DFT results

We ran DFT-r2SCAN on BaCuSn3 in I4mm, no. 107 and found that its volume is 27 Å³ per atom. When CsNaCdTe2 in I-4m2, no. 119 is calculated with PET-OMAD-S (machine-learned potential), the volume is 35 Å³ per atom. When TiAs2O6Br2 in P-3, no. 147 is calculated with DFT (LDA), the volume is 16 Å³ per atom. We ran SCAN+rVV10 on zinc-blende CdSe in F-43m (+2.4% biaxial strain in the (110) plane) and found that its volume is 29 Å³ per atom. Measurements on unstrained CdSe (P63mc) find a volume of 28.05 Å³/atom (diffraction). When CsRbBr2F2 in I4mm, no. 107 is calculated with DFT-r2SCAN, the volume is 29 Å³ per atom. When α-cristobalite SiO2 in P41212 (-1% biaxial strain in the (110) plane) is calculated with DFT-r2SCAN, the volume is 14 Å³ per atom. When unstrained SiO2 (P41212) is measured, the volume is 14.11 Å³/atom (10 K, diffraction). When barium metatantalate in Pbam, no. 55 is calculated with HISS, the volume is 14 Å³ per atom. When Zr3Ti6CN2 in C2/m, no. 12 is calculated with HSE03, the volume is 15 Å³ per atom. We ran MACE-MPA-0 (machine-learned potential) on B3PAsSb in P3m1, no. 156 (-1.6% uniaxial strain along [0001]) and found that its volume is 15 Å³ per atom. When Au3SnBi2 in Fmmm, no. 69 is calculated with r2SCAN+SOC, the volume is 25 Å³ per atom. When TaAlPt4 in F-43m, no. 216 is calculated with MACE-MPA-0 (machine-learned potential), the volume is 16 Å³ per atom. When Hf2O in Pnnm, no. 58 is calculated with DFT-r2SCAN, the volume is 15 Å³ per atom. When Rb2SnTeO6 in R3, no. 146 is calculated with SevenNet-l3i5 (machine-learned potential), the volume is 18 Å³ per atom. We ran DFT-r2SCAN on HgGeSe in Pmn2_1, no. 31 (remark: doubtful: it relaxed to a cell whose proportions differ from the given one's by over 8%) and found that its volume is 28 Å³ per atom. When In5GaAs2P2Sb2 in C2, no. 5 is calculated with r2SCAN+rVV10, the volume is 28 Å³ per atom. We ran DFT (LDA) on pyrite-type tin(IV) oxide and found that its volume is 11 Å³ per atom. As measured, SnO2 (P42/mnm) has a volume of 11.97 Å³/atom (diffraction). We ran DFT-r2SCAN on Zr2Nb2VN5 in P3m1, no. 156 and found that its volume is 11 Å³ per atom. We ran SevenNet-0 (machine-learned potential) on CuGePS in R3m, no. 160 and found that its volume is 19 Å³ per atom. When LaAg4 in I4/mmm, no. 139 is calculated with HSEsol, the volume is 21 Å³ per atom. When Zr2N2S in P-3m1 (-2.4% uniaxial strain along [0001]) is calculated with DFT-r2SCAN, the volume is 14 Å³ per atom. Measurements on unstrained Zr2N2S (P-3m1) find a volume of 14.43 Å³/atom (diffraction). We ran GFN1-xTB (tight binding) on ordered Ga0.4Al0.6As in I-4m2, no. 119 and found that its volume is 23 Å³ per atom. When CdGePBi in I212121 is calculated with optB88-vdW, the volume is 29 Å³ per atom. We ran r2SCAN+SOC on TiWPtAl3 in Amm2, no. 38 and found that its volume is 15 Å³ per atom. We ran DFT-r2SCAN on Ga3Al2P2N3 in R3m, no. 160 and found that its volume is 14 Å³ per atom.